| Crystal | Space group | System | Theory | Remark | Result | experiment |
|---|---|---|---|---|---|---|
| MgZnSeS | Pna21 | - | r2SCAN+rVV10 | - | total magnetic moment per atom 0.00 Bohr magnetons per atom | - |
| WRh₂ | #62 | - | r²SCAN | - | total magnetic moment per atom 0.00 Bohr magnetons per atom | - |
| BaCdPF | #129 | - | r2SCAN+rVV10 | - | atomic volume 22.1 Å³ per atom | - |
| SmAlGe₂O₇ | #14 | (104̄) surface plane | r²SCAN | - | surface energy per unit area 1.15 J m-2 | - |
| filled skutterudite CaRu₄As₁₂ | - | - | r²SCAN | - | shear elastic modulus 73 GPa; modulus of elasticity 186 GPa | - |
| BiInS | #12 | - | r2SCAN+rVV10 | - | E_f -0.43 eV atom⁻¹ | - |
| thortveitite (Sc2Si2O7) | C2/m | no spin | r²SCAN | - | E_f -3.44 eV atom⁻¹ | - |
| Lu2MoO6 | C2/c | - | HSE06 with spin-orbit coupling | - | E_g,dir − E_g (HSE06+SOC) 0.00 eV; HSE06 energy gap without minus with spin-orbit interaction 0.01 eV | - |
| Y3AlN | Pm-3m | (211) surface | r²SCAN | - | surface energy per unit area 1.49 J m-2 | - |
| CsNaTe | #129 | - | HSE06+D3 | - | computed direct band gap 3.22 eV; computed band gap with SOC 2.82 eV; theoretical density 4.22 g/cm³; formation energy ΔE_cp relative to the most competing phases -51 meV per atom | - |
| AuSbTe | #12 | (100) surface plane | r2SCAN+rVV10 | - | adsorption energy (E_ad) of an intact H₂ molecule with the exchange-correlation functional employed -0.07 eV | - |
| PrNi₃Ge₂ | #12 | - | r²SCAN | - | E_f -0.57 eV atom⁻¹ | - |
| BaSr₄Au₂O₈ | #139 | - | an optimally tuned hybrid (PBE-based, with a spin-orbit correction) | - | computed E_g^dir − E_g (optimally tuned hybrid) 0.00 eV | - |
| Y2IrO6 | P21/c | - | r²SCAN | with spin-orbit coupling | formation energy ΔE_cp relative to the most competing phases 43 meV per atom | - |
| K₄TeO₅ | #136 | - | HSE06 | - | atomic volume 18.2 Å³ per atom | - |
| MnGa2Se4 | I-4 | neutral Ga vacancy | r²SCAN | - | vacancy-induced change in total magnetic moment 1 Bohr magnetons | - |
| Sr₂ZnSi | #38 | - | r²SCAN | the magnetic order is undecided | largest atomic magnetic moment 0.04 Bohr magnetons; net magnetization 0.02 T; abs(P(E_F)) 24 % | - |
| Eu₃InO | #221 | (100) surface plane | RPBE | on the Eu2O side of (100), nearest to Eu and In | DFT-RPBE N₂ dissociation barrier relative to the adsorbed molecule 1.73 eV; RPBE activation energy for N₂ dissociation from the gas phase 0.72 eV; RPBE energy of N₂ fragments coadsorbed on neighboring sites -1.32 eV; RPBE transition-state energy for N₂ dissociation 0.723 eV | - |
| Eu₂Y | #139 | - | r2SCAN+rVV10 | - | incompressibility 21 GPa | - |
| TiV₂O₇ | #205 | - | r2SCANh | - | E_f -2.77 eV atom⁻¹ | - |
| Y₃CoRh | #11 | - | r²SCAN | - | E_f -0.41 eV atom⁻¹ | - |
| Li₂Sr₂HfSe₅ | #12 | (101̄) surface plane | r²SCAN | may be polar | surface energy per unit area 0.74 J m-2 | - |
| HfBe₈Sn₇As₁₆ | #82 | - | r2SCANh | - | theoretical density 5.35 g/cm³; formation energy ΔE_cp relative to the most competing phases 42 meV per atom | - |
| Rb₆CdO₄ | #186 | - | r2SCAN+rVV10 | - | theoretical density 4.75 g/cm³; formation energy ΔE_cp relative to the most competing phases -44 meV per atom; cohesive energy E_c 2.85 eV atom⁻¹ | - |
| HoPd₃S₄ | #223 | (110) surface plane | r²SCAN | - | surface energy per unit area 0.87 J m-2 | - |
| ordered In₀.₇₅Al₀.₂₅P | #121 | - | HSE06 | - | computed direct band gap 2.05 eV | In0.75Al0.25P (alloy, P63mc): band gap = 2.05 eV (nanostructure, 300 K, cathodoluminescence) |
| eta2-CuAl | - | (401̄) surface plane | PBEsol | - | work function Φ 4.44 eV | - |
| Hg | #166 | (101̄4) surface plane | r²SCAN | - | work function Φ 4.44 eV | Hg (solid, R-3m): work function = 4.46 eV (polycrystal, 173 K, photoemission) |
| RbIn11(PF6)12 | P-3m1 | - | r²SCAN | - | theoretical density 3.56 g/cm³; formation energy ΔE_cp relative to the most competing phases 31 meV per atom; cohesive energy E_c 4.02 eV atom⁻¹ | - |
| YZrGa | #139 | - | r²SCAN | - | theoretical density 5.82 g/cm³; formation energy ΔE_cp relative to the most competing phases 17 meV per atom; cohesive energy E_c 4.74 eV atom⁻¹ | - |
| zinc-blende InSb | F-43m | (110) surface | r²SCAN | on (110), next to In and Sb | energy barrier for dissociating gaseous H₂ on the surface (r²SCAN) 1.197 eV; transition-state (TS) energy for H₂ splitting at the r2SCAN level 1.20 eV; E_FS(H₂ dissociation, adjacent fragments, r²SCAN) 0.40 eV | - |
| ordered Ba₀.₉₃₇₅Ca₀.₀₆₂₅Zr₀.₂₅Ti₀.₇₅O₃ | #160 | - | HSE06 | - | atomic volume 13.3 Å³ per atom | - |